crystal  symmetry  system  method  remark  result  experimental value
Mo3Se4  R-3, no. 148  W-for-Mo substitution, 1/12 substitution  GGA-PBEsol  -  theoretical widest gap near the Fermi level 0.588 eV; theoretical gap between filled and empty levels 0.000 eV  undoped Mo3Se4 (Chevrel phase, R-3): band gap 0 eV (a metal, no gap)
Sc3AuO6  P-1, no. 2  neutral Au-on-Sc antisite (6-fold site), simulation box of 30 atoms  r2SCAN+D3(BJ)  -  theoretical widest gap near the Fermi level 1.507 eV; theoretical gap between filled and empty levels 1.507 eV  -
FrKAg2Te2  P-3m1, no. 164  -  GGA-PBEsol  -  theoretical widest gap near the Fermi level 0.387 eV; theoretical gap between filled and empty levels 0.387 eV  -
LiN3  C2/m  -  DFT-LDA  -  theoretical widest gap near the Fermi level 3.709 eV; theoretical gap between filled and empty levels 3.709 eV  -
MgH4O2I2  C2/m  S substituting for I, 1 in 6  DD-r2SCANH  doubtful  theoretical widest gap near the Fermi level 3.708 eV  -
MgCdS2  R3m, no. 160  -  HSE  -  theoretical widest gap near the Fermi level 2.807 eV; theoretical gap between filled and empty levels 2.807 eV  -
NaGeP  R3m, no. 160  Li-for-Na substitution, 1/16 substitution  r2SCAN+rVV10+SOC  -  theoretical widest gap near the Fermi level 0.853 eV; theoretical gap between filled and empty levels 0.853 eV  -
ScGeNbO6  P42nm, no. 102  Ti-for-Nb substitution, 1/4 substitution  HSE  -  theoretical widest gap near the Fermi level 3.411 eV; theoretical gap between filled and empty levels 0.000 eV  -
Sr2LuBiO6  C2/m  neutral Lu-on-Sr antisite, 30-atom cell  HSE  doubtful: a hybrid seldom loses a moment, so this one has probably kept a false state from its start  theoretical widest gap near the Fermi level 2.440 eV; theoretical gap between filled and empty levels 0.000 eV; net spin moment of the cell 0.000 μB; largest spin moment on one atom 0.000 μB  -
InGa3N4  P-4m2, no. 115  C-for-N substitution (next to 2 Ga and 2 In), 1/16 substitution  HSE  -  theoretical widest gap near the Fermi level 1.305 eV; theoretical gap between filled and empty levels 0.000 eV  In0.25Ga0.75N (alloy, wurtzite, P63mc): band gap 2.71 eV (film, spectroscopic ellipsometry)
MgZn2O3  C2221, no. 20  Ca-for-Mg substitution, 1/8 substitution  evGW0@PBEsol  -  theoretical widest gap near the Fermi level 3.190 eV; theoretical gap between filled and empty levels 3.190 eV  MgZn2O3 (alloy, P63mc): band gap 3.99 eV (film, optical transmission)
KTe3O6F  R-3, no. 148  -  HSE  -  theoretical widest gap near the Fermi level 4.535 eV; theoretical gap between filled and empty levels 4.535 eV  -
Cd2Zn2S3Se  R3m, no. 160  Sb-for-Cd substitution (site 1 of 2), 1/8 substitution  HISS  doubtful: the run may have ended in a false, metastable or unconverged electronic or spin state  theoretical widest gap near the Fermi level 1.698 eV; theoretical gap between filled and empty levels 0.000 eV  -
Th2NBiO  I-4m2, no. 119  P-for-N substitution, 1/5 substitution  HSE  -  theoretical widest gap near the Fermi level 0.803 eV; theoretical gap between filled and empty levels 0.803 eV  -
RbNiBr3  P63/mmc  neutral Ni vacancy, 30-atom cell  HSE  not the ground state  theoretical widest gap near the Fermi level 2.681 eV; theoretical gap between filled and empty levels 0.084 eV; net spin moment of the cell 8 μB; largest spin moment on one atom 1.620 μB  -
Cd5HgS3Se3  P3m1, no. 156  neutral missing Se atom (next to 1 Cd and 3 Hg), simulation box of 48 atoms  HSE  -  theoretical widest gap near the Fermi level 1.046 eV; theoretical gap between filled and empty levels 1.046 eV  -
MgV2ZrO6  R3, no. 146  Ti-for-vanadium substitution (site 1 of 2), 1/8 substitution  HISS  doubtful  theoretical widest gap near the Fermi level 2.500 eV  -
Hf2Pt  Fd-3m  Zr substituting for Hf (14-fold site), 1 in 16  Hartree-Fock  -  theoretical widest gap near the Fermi level 4.884 eV; theoretical gap between filled and empty levels 4.884 eV  -
LiAg2SbSe4  I-4  Cd substituting for Ag (site 2 of 2), 1 in 8  MS0  -  theoretical widest gap near the Fermi level 0.473 eV; theoretical gap between filled and empty levels 0.000 eV  -
ZnTiN2  I-42d, no. 122  -  HSE  -  theoretical widest gap near the Fermi level 2.736 eV; theoretical gap between filled and empty levels 2.736 eV  -
Cs2NaLuAt6  Fm-3m, no. 225  neutral missing At atom, simulation box of 30 atoms  HSE  -  theoretical widest gap near the Fermi level 1.927 eV; theoretical gap between filled and empty levels 0.663 eV; net spin moment of the cell 1 μB; largest spin moment on one atom 0.140 μB  -
CaAg2C2O6  R-3, no. 148  Pb-for-Ag substitution, 1/8 substitution  MN15  doubtful: a hybrid seldom loses a moment, so this one has probably kept a false state from its start  theoretical widest gap near the Fermi level 2.767 eV; theoretical gap between filled and empty levels 0.000 eV; net spin moment of the cell 0.000 μB; largest spin moment on one atom 0.000 μB  -
Bi2Ge3O9  P63/m, no. 176  C-for-O substitution (next to 1 Ge), 1/18 substitution  r2SCAN0  -  theoretical widest gap near the Fermi level 4.125 eV; theoretical gap between filled and empty levels 4.125 eV; net spin moment of the cell 2 μB; largest spin moment on one atom 0.871 μB  -
HgZn5Te6  R3, no. 146  Ga-for-Zn substitution (site 1 of 3), 1/10 substitution  HSE  -  theoretical widest gap near the Fermi level 1.230 eV; theoretical gap between filled and empty levels 0.000 eV  -